Calculated properties

Calculations on BaLuCuFeO5 (P4mm) (+1.5% uniaxial strain along [110]) with MACE-MPA-0 (machine-learned potential) (remark: not the ground state) yield an atomic volume of 13.6 A^3/atom. In experiments on unstrained BaLuCuFeO5 (P4mm), the volume is 12.58 Å³/atom (diffraction).

With r2SCAN, we obtain for ZnAl$_2$SiN$_4$ (I-42m) an atomic volume of 10.4 A^3/atom.

Calculations on CaClI (C2/m) with vdW-DF2 yield an atomic volume of 36.5 A^3/atom.

Calculations on BaCaTaNbO$_6$ (F-43m) (uniaxial strain ε = +1% along [001]) with r2SCAN yield an atomic volume of 13.4 A^3/atom.

With mBEEF, we obtain for Li$_3$AgLu$_4$Se$_8$ (P-3m1) an atomic volume of 22.4 A^3/atom.

With r2SCAN, we obtain for PdCo$_2$Pt$_5$Ni$_2$ (P2/m) (uniaxial strain ε = +1% along [100]) an atomic volume of 13.7 A^3/atom.

With HSE06+D3, we obtain for In3GaTe2Se2 (R3m) (-1.2% biaxial strain in the (0001) plane) an atomic volume of 31.4 A^3/atom.

Calculations on Ta (elemental tantalum) (R-3m) with SevenNet-0 (machine-learned potential) yield an atomic volume of 18.8 A^3/atom. Experiment gives Ta (P-421m) a volume of 18.34 Å³/atom (diffraction).

With EAM (force field), we obtain for Fe$_2$Co$_2$Pd$_3$ (R3m) (+0.8% biaxial strain parallel to (0001)) an atomic volume of 13.1 A^3/atom.

Calculations on Hg$_2$Cd$_3$S$_4$Te (R3m) (+2.25% biaxial strain parallel to (10-10)) with r2SCAN yield an atomic volume of 28.0 A^3/atom.

With HSE06, we obtain for Zn$_7$Cu (Fmmm) (-1.5% biaxial strain parallel to (010)) an atomic volume of 14.4 A^3/atom.

With r2SCAN, we obtain for TaWV$_2$C$_4$ (C2/m) an atomic volume of 9.9 A^3/atom.